Calculated properties

With HISS, we obtain for Co$_2$NiPtSi$_2$ [#115] a density of states within about 0.4 eV of the Fermi energy of 0.311 states/eV per atom.
With DFT (LDA), we obtain for CoMo$_4$Nb$_6$Ru [#139] a density of states within about 0.4 eV of the Fermi energy of 0.815 states/eV per atom and a largest local spin magnetic moment μ$_{spin}$ of 0.000 μB.
With HISS, we obtain for CSi [#40] a density of states within about 0.4 eV of the Fermi energy of 0.126 states/eV per atom.
With EV93, we obtain for tetragonal MnN (uniaxial [110] strain of -3%) a density of states within about 0.4 eV of the Fermi energy of 0.364 states/eV per atom and a largest local spin magnetic moment μ$_{spin}$ of 3.333 μB. Experiment gives unstrained MnN (theta-MnN, tetragonally distorted NaCl type, I4/mmm) an ordered moment of 3.3 μB (for Mn, 300 K, neutron powder diffraction).
Calculations on BaIn$_2$N$_2$Sr [#74] with DFT-HSE06 yield a density of states within about 0.4 eV of the Fermi energy of 0.156 states/eV per atom.
With DFT-r2SCAN, we obtain for Al$_2$Co$_3$Zr [#123] a density of states within about 0.4 eV of the Fermi energy of 0.536 states/eV per atom and a highest zone-center phonon frequency of the computed cell of 386.6 cm-1.
Calculations on CoTe$_2$ [#205] with DFT-r2SCAN yield a density of states within about 0.4 eV of the Fermi energy of 0.678 states/eV per atom.
With DFT-PBEsol, we obtain for TiZr3Nb2N6 [P-6m2] a density of states within about 0.4 eV of the Fermi energy of 0.385 states/eV per atom, a Hill-averaged shear modulus G$_H$ of 155.6 GPa, a Young's modulus E in the Hill approximation of 395.9 GPa, an elastic tensor component C$_{11}$ of 525.0 GPa, an elastic tensor component C$_{12}$ of 177.0 GPa and an elastic tensor component C$_{13}$ of 154.9 GPa.